DFT results

Crystal	Symmetry	System	Method	Volume [Å³/atom]	experiment
BiAs2PS6	Pm	-	rVV10	23.3	-
ordered AlP0.25As0.5Sb0.25	I-42m, #121	-	r²SCAN	23.7	-
MgBiSbF12	P1, #1	biaxially strained by -1.5% in the (001) plane	r2SCAN+rVV10	12.7	-
Ga2BAs3	I-4m2, #119	-	PET-MAD-S 1.6+D3(BJ) (machine-learned potential)	19.2	-
L21 ZrPd2In	-	-	DFT-LDA	16.9	-
gamma'-MoC	-	external pressure of 12 GPa	r2SCAN+SOC	10.1	-
BaIrNiAs2	I-4m2, #119	-	HSE	20.8	-
2H-NbSe2	P63/mmc, #194	biaxially strained by +4.5% in the (0001) plane	GFN1-xTB (tight binding)	19.1	unstrained NbSe2 (P63/mmc): volume 21.44 Å³/atom (diffraction)
MgCdZn4Te6	P3m1, #156	-	GGA-PBEsol	29.8	-
Pt5InAs	P4/mmm, #123	-	AM05	16.1	-
SiHF3	Cmc21	-	vdW-DF-cx	12.9	-
LaHfC	Pmmn, #59	-	SG4	21.0	-